DFT results

According to GGA-PBEsol, Mo2ZrTiO8 [C222] has a volume of 13 Å³/atom.

At the MACE-MPA-0 (machine-learned potential) level, ErCsSe4 [P4/nbm] (remark: not the ground state) shows a volume of 30 Å³/atom.

At the r²SCAN level, SnGeSi4 [C2221] shows a volume of 23 Å³/atom.

At the SevenNet-0 (machine-learned potential) level, Zn5CdS6 [P3m1] shows a volume of 21 Å³/atom.

At the PET-OMat-S (machine-learned potential) level, Ga2Zr [Cmmm] shows a volume of 18 Å³/atom. As measured, Ga2Zr (Cmmm) has a volume of 17.69 Å³/atom (diffraction).

According to MACE-MPA-0 (machine-learned potential), ordered Sn0.2Si0.8 [C2/m] has a volume of 23 Å³/atom.

At the GGA-PBEsol level, Cd4Mg4S4Te3Se [Imm2] shows a volume of 28 Å³/atom.

At the PET-OMat-S+D3(BJ) (machine-learned potential) level, ordered GaTe0.25S0.75 [P3m1] shows a volume of 23 Å³/atom.

According to GGA-PBEsol, ordered Si0.5Ge0.5 [Imm2] has a volume of 21 Å³/atom.

According to GGA-PBEsol, hcp Co [P63/mmc] has a volume of 10 Å³/atom. Experiment gives Co (P63/mmc) a volume of 11.08 Å³/atom (diffraction).

At the GGA-PBEsol level, Al6PtNiCo2Rh2 [Imm2] shows a volume of 13 Å³/atom.

At the GGA-PBEsol level, SnHfSe4 [I41/a] shows a volume of 24 Å³/atom.

According to r2SCAN+rVV10, W2TeSSe2 [Pm] has a volume of 21 Å³/atom.

According to PET-OMat-S (machine-learned potential), breithauptite (NiSb) has a volume of 17 Å³/atom. Experiment gives it a volume of 17.28 Å³/atom (diffraction).

According to GGA-PBE, ordered InAs0.25P0.75 [Cm] has a volume of 27 Å³/atom.

According to GGA-PBEsol, PbSnSi2Ge4 [Fmm2] has a volume of 25 Å³/atom.